L11 PtPd (R-3m); BEEF-vdW; computed band gap E_g 0.00 eV
TaTiRu10 (Imm2); r2SCAN; computed band gap E_g 0.00 eV
BaYSe2F (P4/mmm); HISS; computed band gap E_g 2.75 eV
Na2PdH6 (Fm-3m), +2% uniaxial strain along [001]; HSE06; computed band gap E_g 3.78 eV
LaRhP (I4_1md); HSE06; computed band gap E_g 0.00 eV; vs expt.: band gap = 0 eV (a metal, no gap)
La2YO3 (C2/m); HSE12; computed band gap E_g 0.00 eV
In2BiSbS2 (Cm); LDA; computed band gap E_g 0.64 eV
Rb2GeSeTe (P2_1/m), on the lattice of K2GeSeTe; DD-RSH-CAM; computed band gap E_g 1.76 eV
InAl3P2Sb2 (Cm), on the lattice of GaAl3P2Sb2; LDA; computed band gap E_g 0.83 eV
fluorite-type SrCl2 (Fm-3m); LDA; computed band gap E_g 5.10 eV; vs expt.: band gap = 7.5 eV
Ga3SbNAs3 (Pmm2); HISS; computed band gap E_g 0.00 eV
Pt6Ge2S (P-62m); r2SCAN; computed band gap E_g 0.00 eV
AlB2-type TaB2, -1.2% biaxial strain in the (10-10) plane; r2SCAN; computed band gap E_g 0.00 eV; vs expt.: unstrained TaB2 (P6/mmm): band gap = 0 eV (metallic, no gap)
ScAlN2 (R3m), at 16 GPa; GW (G0W0@PBE); computed band gap E_g 4.15 eV
hexagonal WSi2 (P6_222), +0.8% uniaxial strain along [11-20]; HSE06; computed band gap E_g 0.36 eV; vs expt.: WSi2 (hexagonal, P6222): band gap = 0.4 eV (film, from temperature dependence of resistivity, resistivity versus temperature)
LaNb2Al4 (I4/mmm); HSE06; computed band gap E_g 0.00 eV
In4GaN2Sb3 (R3m); HSE12s; computed band gap E_g 0.00 eV
ScHf4N4 (I4/m); HISS; computed band gap E_g 0.00 eV
wurtzite ZnO (P6_3mc), -3% biaxial strain in the (10-10) plane; HSE06; computed band gap E_g 2.52 eV; vs expt.: unstrained ZnO (wurtzite, P63mc): band gap = 3.37 eV (bulk)
La2O2Te (I4/mmm); HSE06; computed band gap E_g 2.79 eV
AuCu (Pmma); r2SCAN+D3(BJ)-ATM; computed band gap E_g 0.00 eV
Mg2Cd2BeTe5 (R3m); HISS+SOC; computed band gap E_g 2.30 eV
Fe2Cu3 (I4/mmm); HSE06; computed band gap E_g 0.00 eV
Ag5Ge (C2/m); HSE06; computed band gap E_g 0.00 eV
CuInSb (Fmmm); r2SCAN; computed band gap E_g 0.00 eV
BaSrTe2 (R-3m), +1.5% uniaxial strain along [11-20]; HSE06; computed band gap E_g 2.32 eV
HfIrGe (P-6m2); HISS+SOC; computed band gap E_g 0.00 eV; vs expt.: HfIrGe (Pnma): band gap = 0 eV (a metal, no gap)
Rb2Li2SeTe (P4mm); WC; computed band gap E_g 2.14 eV
VRh3 (Pm-3m), +1.2% uniaxial strain along [001]; optB88-vdW; computed band gap E_g 0.00 eV
B2AsSb (P-4m2), +3% shear strain between [100] and [001]; HSE06; computed band gap E_g 1.31 eV
NiCo2Si3 (P4/mmm); PBEsol; computed band gap E_g 0.00 eV
TiSi2C3 (P3m1), on the lattice of TaSi2C3; LDA; computed band gap E_g 1.13 eV